Simulation summary

Task: estimate the PET-MAD-S 1.6 (machine-learned potential) result for AlN (+1.5% uniaxial strain parallel to [11̄00]).
Answer: cell volume per atom 10 Å³/atom
When unstrained AlN (P63mc) is measured, the volume is 10.43 Å³/atom (diffraction).

Q: What does DFT (PBEsol) give for In₃P₂As (space group I4̄m2)?
A: The cell volume per atom is 26 Å³/atom.

Q: What does DFT (PBE) give for ordered Sc₀.₅In₀.₅N (space group R3m)?
A: The cell volume per atom is 15 Å³/atom.

Q: What does DFT (PBEsol) give for NbTiMo₂ (space group Cmmm)?
A: The cell volume per atom is 16 Å³/atom.